WSi3O8 (Pmm2); r²SCAN; density of states within about 0.4 eV of the Fermi level 0.197 states/eV per atom
CaCl2-type CaBr2 (Pnnm), +1% uniaxial strain along [010]; GLLB-SC; mean electron effective mass 0.36 m_e
orthorhombic CoPtFe₂ (Cmmm, No. 65); DFT-LDA; density of states within about 0.2 eV of the Fermi level 0.980 states/eV per atom; mean Fermi velocity 2.934 10⁵ m/s; spin polarisation near the Fermi level -43.10 %; largest spin moment on one atom 2.607 μB
tetragonal MnHfSr₂O₆ (P4/mmm, No. 123), (001)-plane biaxial strain: +2.4%; GGA-PBEsol (remark: not the ground state); net magnetic moment 0.3 μB/atom
LiRuIn2 (Fm-3m), +3% biaxial strain in the (110) plane; GGA-PBE; density of states within about 0.2 eV of the Fermi level 0.548 states/eV per atom; mean Fermi velocity 5.921 10⁵ m/s; energy relative to the unstrained cell 17.41 meV/atom; mean in-plane stress, positive in tension 4.858 GPa
B2 AlCo (Pm3̄m, No. 221), +3% [111] uniaxial strain; GGA-PBEsol; lowest optical phonon at the zone centre (negative if imaginary) 298.1 cm⁻¹
trigonal VMoS₂Te₂ (P3m1, No. 156), -1.5% [11̄00] uniaxial strain; PBE+D3(BJ); net magnetic moment 0.1 μB/atom
trigonal Sc₂Ge₂Te₅ (P3̄m1, No. 164), (0001)-plane biaxial strain: -1%; B3LYP; theoretical smallest direct gap 1.631 eV
orthorhombic Ni₂GeO₄F₂ (Pnma, No. 62); vdW-DF-C09; density of states within about 0.4 eV of the Fermi level 0.335 states/eV per atom; spin polarisation near the Fermi level 42.77 %; largest spin moment on one atom 0.743 μB
Cd3BeZnSeTe4 (C222); PET-OMat-S (machine-learned potential); shear modulus (Hill average) 18.81 GPa; Young's modulus (Hill average) 49.04 GPa; Poisson's ratio (Hill average) 0.304; longitudinal speed of sound in a polycrystal 3.506 km/s; transverse speed of sound in a polycrystal 1.862 km/s; elastic Debye temperature 198.0 K
wurtzite AlN (P63mc), +0.8% biaxial strain in the (10-10) plane; GGA-PBEsol; theoretical band gap 4.3 eV; vs observed: unstrained AlN (wurtzite, P63mc): band gap 6.02 eV (298 K)
tetragonal ordered Al₀.₇₅In₀.₂₅N (I4/mmm, No. 139), +2.4% [001] uniaxial strain; r²SCAN; mean electron effective mass 0.34 m_e
tetragonal Ni₃Co₃FePt (P4mm, No. 99); GGA-PBE; formation energy 0.0 eV/atom
PtS2 (P-3m1); optB88-vdW (remark: doubtful: it relaxed to a cell whose proportions differ from the given one's by over 8%); shear modulus (Hill average) 34.77 GPa; Young's modulus (Hill average) 84.92 GPa; elastic constant C11 194.9 GPa; elastic constant C12 58.43 GPa; elastic constant C13 27.29 GPa
KNO₃-IV, (001) biaxial strain, ε_∥ = +3%, ε_⊥ = 0; DFT-LDA; mean distance to the nearest neighbour 1.547 Å; shortest distance from O to its first shell of neighbours 1.251 Å; longest distance from O to its first shell of neighbours 1.254 Å
K3MgMn2F9 (P4/mmm); PBE+U; net magnetic moment 0.0 μB/atom
ZrNBr, 2D sheet, in-plane ε_xx = ε_yy = +2%; GGA-PBEsol; ionization energy 6.3 eV
monoclinic CoMnB₂ (P2₁/m, No. 11); PET-OMat-S (machine-learned potential); formation energy -0.4 eV/atom
orthorhombic Ni₂PdPt₃Co₂ (Pmm2, No. 25); optB88-vdW; density of states within about 0.2 eV of the Fermi level 1.463 states/eV per atom; spin polarisation near the Fermi level -67.36 %; largest spin moment on one atom 1.871 μB
Li3P (P6/mmm); GGA-PBE; volume 20 Å³/atom; vs observed: Li3P (P63/mmc): volume 14.63 Å³/atom (167 K, diffraction)
Cu2InAlSe4 (I-4); GGA-PBEsol; theoretical smallest direct gap 0.275 eV
Cd3MnAs2I2 (P3m1); GGA-PBE (remark: doubtful); density of states within about 0.2 eV of the Fermi level 0.108 states/eV per atom; spin polarisation near the Fermi level -41.39 %
cubic ordered In₀.₇₅Ga₀.₂₅As (P4̄3m, No. 215), [111] axis strained by +1.6%, remaining dimensions unchanged; PBE+D3; energy relative to the unstrained cell 1.897 meV/atom; uniaxial stress, positive in tension 1.614 GPa
tetragonal Li₂S (P4₂/mnm, No. 136); GLLB-SC; hole mass (harmonic mean over directions) 0.966 m_e